First-principles data

Compound & Space group & Case & Theory & Remark & Result & experiment \\
\hline
tetragonal perovskite barium titanate & - & - & PBEsol & - & mean atomic volume 12.8 A^3/atom & volume = 12.86 Å³/atom (diffraction) \\
InGaPAs & R3m & (11-20) surface, 12.4 Å film & PBE & - & CBM depth below vacuum 4.12 eV & - \\
cubic SrF2 & Fm-3m & (111) surface, 13.5 Å film & PBEsol+D3(BJ) & - & ionisation energy 7.70 eV & SrF2 (Fm-3m): ionisation energy = 10.96 eV (printed as work function, counted from valence band top) \\
V$_2$W$_5$N$_7$ & Amm2, orthorhombic & $\mathrm{C_{N}}$ (site 7 of 7), 14.3% C doping & PBE & - & lattice constant a 2.810 angstrom; unit cell dimension b 2.863 angstrom; lattice constant c 34.49 angstrom; average nearest-neighbor distance at the 6-coordinate dopant site 2.181 angstrom; volumetric strain based on volume per atom 0.202 % & - \\
Ag$_2$Al$_3$(001) slab & C2/m, monoclinic & film 5.0 angstroms in thickness & RPBE & - & theoretical energy band gap 0.00 eV & - \\
BC$_2$N & P222$_1$, orthorhombic & $\mathrm{v_{N}}^{×}$, -0.8% biaxial (010) strain, 64-atom supercell, elemental reference states & r2SCAN & - & E$_{form}$ 4.75 eV & - \\
AlGa$_2$N$_3$(10$\bar{1}$0) slab & P$\bar{3}$m1, trigonal & film 10.3 angstroms in thickness & PET-OMAD-S (machine-learned potential) & - & surface energy 3.17 J/m² & - \\
HfZrFe4 & P-6m2 & - & RPBE & - & net magnetic moment μ 0.98 Bohr magnetons per atom & - \\
β-GaSe & P63/mmc & sheet, 2 layers & HSE06@PBE & - & ionisation energy 5.88 eV & GaSe (P-6m2): ionisation energy = 5.4 eV (ultraviolet photoemission in ultrahigh vacuum) \\
Sr4MoWCr2O12 & I4/mmm & - & PET-OMat-S (machine-learned potential) & not the ground state; doubtful: the cell and its end members may not have kept one structure & E$_{mix}$ (ref. Sr$_2$MoCrO$_6$ and Sr$_2$WCrO$_6$, both P4/mmm) -15.37 meV atom⁻¹ & - \\
wurtzite indium antimonide(11$\bar{2}$0) slab & - & film 4.6 angstroms in thickness & WC & - & CBM depth below vacuum 3.48 eV & InSb (F-43m): electron affinity = 4.59 eV (300 K) \\
ZrTiGe2O8 & Immm & neutral Ti-on-Zr antisite, 48-atom cell, from the pure elements & LDA & doubtful: it includes the strain energy of another functional's geometry & E$_{form}$ 0.91 eV & - \\
chalcopyrite copper indium diselenide(110) slab & I$\bar{4}$2d, tetragonal & film 4.1 angstroms in thickness & HSE06 & - & theoretical smallest direct gap 2.126 eV & bulk CuInSe2 (chalcopyrite, I-42d): band gap = 1.04 eV \\
In3GaTeSe3 & Cm & - & SevenNet-0+D3(BJ) (machine-learned potential) & - & bulk modulus K 28 GPa & - \\
RuIr(11$\bar{2}$0) slab & R$\bar{3}$m, rhombohedral & film 6.7 angstroms in thickness & PBE & doubtful: it includes the strain energy of another functional's geometry & surface energy 2.98 J/m² & - \\
ordered PbS$_{0.8}$Se$_{0.2}$ & C2/m, monoclinic & - & PBE & - & lowest Γ-point phonon frequency excluding acoustic modes (imaginary reported as negative) 33.08 1/cm & - \\